First-principles data

| crystal | symmetry | system | measured | functional | remark | result |
|---|---|---|---|---|---|---|
| ordered InSe0.5S0.5 | P3m1, no. 156 | - | - | PBE+D3(BJ) | - | lattice constant a 3.947 angstrom; length of lattice vector c 16.27 angstrom; density ρ 5.153 g cm⁻³; mean NN distance 2.592 angstrom |
| Zr2CoAuIn | Cmmm | - | - | MACE-MPA-0 (machine-learned potential) | - | G_VRH 41.19 GPa; Young's modulus E in the Hill approximation 109.2 GPa |
| SrLaGaO4 | I4mm | -1% uniaxial strain along [110] | - | DFT-PBEsol | doubtful | hole effective mass mh* harmonically averaged over directions 2.245 m_0 |
| SnSi5Ge6 | C2, no. 5 | - | - | DFT-PBE | without LO-TO splitting | highest phonon wavenumber at q = 0 (without LO–TO splitting) 390 cm^-1 |
| sinoite (disilicon dinitride oxide) | - | - | volume 11.82 Å³/atom (diffraction) | MACE-MPA-0 (machine-learned potential) | - | mean atomic volume 12.2 Å^3/atom |
| WMo5N6 | C2/m, no. 12 | - | - | DFT-PBEsol | - | minimum first-shell distance around W 2.151 angstrom; longest center-to-vertex distance in the W coordination polyhedron 2.154 angstrom |
| MgZnO2 | P-4m2 | - | - | DFT-PBEsol | - | wavenumber of the lowest-lying optical phonon at the Brillouin zone centre (negative if imaginary) 180.5 cm^-1 |
| germanium monotelluride (GeTe) | - | 2D form, in-plane εxx = εyy = +3% | - | RPBE | - | calculated Eg^dir 1.137 eV |